Calculated properties

Crystal  Space group  System  Theory  Remark  Result  observed
MgFeF4  Cmmm, no. 65  uniaxially strained by -0.75% along [001]  PBE  -  volume 12.1 Å³/atom  -
MnV  P-6m2, no. 187  -  rVV10  -  density of states within about 0.2 eV of the Fermi level 1.743 states/eV per atom; mean Fermi velocity 2.565 10⁵ m/s; spin polarisation near the Fermi level -8.16 %; largest spin moment on one atom 1.390 μB  -
Ag2CuSn  P-6m2, no. 187  pressurized to 4 GPa  PBEsol  -  density of states within about 0.2 eV of the Fermi level 0.313 states/eV per atom  -
PbCdSeTe  R3m, no. 160  uniaxially strained by +0.8% along [0001]  revTPSS  -  volume 28.3 Å³/atom  -
Hg5SeTe4  Cm, no. 8  under biaxial strain of -0.5% in the (001) plane  PBEsol  -  energy relative to the unstrained cell 0.273 meV/atom; mean in-plane stress, positive in tension -0.256 GPa  -
tungsten disulfide (WS2)  -  two-dimensional crystal  HSEsol  -  ionization energy 6.18 eV  -
Pb4S3Se  R-3m, no. 166  under biaxial strain of -1% in the (0001) plane  PBEsol  -  strain normal to the (0001) plane 1.089 %  -
cubic perovskite cesium magnesium fluoride  -  under biaxial strain of +0.8% in the (001) plane  HSE06@PBE  -  calculated band gap 9.06 eV  -
quartz-type germanium dioxide  -  under biaxial strain of -1.2% in the (0001) plane  PBE  without LO-TO splitting  highest zone-center phonon frequency 881 cm-1  unstrained GeO2 (P3121): highest zone-centre phonon 960 cm⁻¹ (Raman)
Si5C3Ge2  Imm2  -  PBE  -  volume 13.7 Å³/atom  -
C15 SrAl2  -  -  SevenNet-0 (machine-learned potential)  -  volume 23.7 Å³/atom  -
Pb2GeSSe2  Immm, no. 71  -  MACE-MPA-0 (machine-learned potential)  -  bulk modulus 51 GPa  -
BaSrRu2O6  Fm-3m, no. 225  -  PBEsol  -  lattice constant a 7.890 Å; density 7.074 g/cm³; mean distance to the nearest neighbour 2.136 Å  -
PbZnSe2  I4/mcm  -  PET-MAD-S 1.6 (machine-learned potential)  without LO-TO splitting  highest zone-center phonon frequency 225 cm-1  -
BC2P  P222_1, no. 17  uniaxially strained by -2.4% along [100]  SevenNet-0 (machine-learned potential)  doubtful: it relaxed to a cell whose proportions differ from the given one's by over 8%  volume 8.1 Å³/atom  -
MnNi2Si  Pm-3m, no. 221  -  PBEsol  not the ground state; doubtful  formation energy -0.32 eV/atom  -